cesium potassium magnesium phosphide CsKMg2P2 in P4mm, No. 99 by DFT-HSE06 => calculated band gap 2.26 eV
CsCuPS3 in P21/c by DFT-HSE06 => calculated band gap 3.31 eV
intermetallic CuAu in Pmma, No. 51 by DFT-r2SCAN => calculated band gap 0.00 eV
rubidium potassium mercury phosphide Rb2K2HgP2 in R-3m, No. 166 by DFT-HSE06 => calculated band gap 1.52 eV
YRhCuAu in Pmmm by DFT-r2SCAN => calculated band gap 0.00 eV
calcium ytterbium copper antimonide CaYbCu2Sb2 in P-3m1, No. 164 by DFT-HSE06 => calculated band gap 0.00 eV
lithium strontium plutonium selenide LiSr2PuSe4 in P2/m, No. 10 by r2SCAN+rVV10 => calculated band gap 0.74 eV
ZrNi3As2 in C2/m by DFT-r2SCAN => calculated band gap 0.00 eV
zirconium niobium vanadium germanide ZrNbV2Ge2 in P4mm, No. 99 by DFT-r2SCAN => calculated band gap 0.00 eV
MnV3(PO4)4 in Pm, No. 6 by DFT-HSE06 => calculated band gap 0.93 eV
K2Np2VS6 in C2/m by DFT-HSE06 => calculated band gap 1.49 eV
Cd2Si2As3P in C2, No. 5 by DFT-HSE06 => calculated band gap 1.73 eV
barium mercury tin sulfide BaHgSnS4 in Ama2, No. 40 by DFT-HSE06 => calculated band gap 2.92 eV [measured: band gap = 2.77 eV (powder)]
intermetallic Ca2Pd3Au4 in Fmmm, No. 69 by DFT-HSE06 => calculated band gap 0.00 eV
potassium scandium protactinium selenide K2ScPaSe4 in P2/m, No. 10 by r2SCAN+rVV10 => calculated band gap 0.00 eV
NaIn2CrF6 in Fm-3m by DFT-HSE06 => calculated band gap 3.66 eV